Q: What does PBE give for LaSc₂AlN₄ [#119]?
A: The mean atomic volume is 13.0 Å3/atom.

Q: What does PET-OMat-S (machine-learned potential) give for NiAs-type aluminum arsenide [#194]?
A: The mean atomic volume is 18.7 Å3/atom.
As measured, AlAs (F-43m) has a volume of 22.67 Å³/atom (diffraction).

Task: estimate the PET-OMat-S (machine-learned potential) result for In3GaP4 [Cm].
Answer: mean atomic volume 25.0 Å3/atom

Task: estimate the MACE-MPA-0 (machine-learned potential) result for LuSc₆AlN₈ [#25].
Answer: mean atomic volume 11.4 Å3/atom

Q: What does r²SCAN give for indium nitride?
A: The mean atomic volume is 15.6 Å3/atom.
In experiments on it, the volume is 15.39 Å³/atom (diffraction).

Q: What does SevenNet-l3i5 (machine-learned potential) give for infinite-layer CaCoO₂ [#123] (+1.6% [100] uniaxial strain)?
A: The mean atomic volume is 12.3 Å3/atom.

Task: estimate the PBE result for HfSnSe₄ [#88].
Answer: mean atomic volume 25.3 Å3/atom

Q: What does r2SCAN+rVV10 give for Pb₃Zr₂TiO₉ [#38]?
A: The mean atomic volume is 13.8 Å3/atom.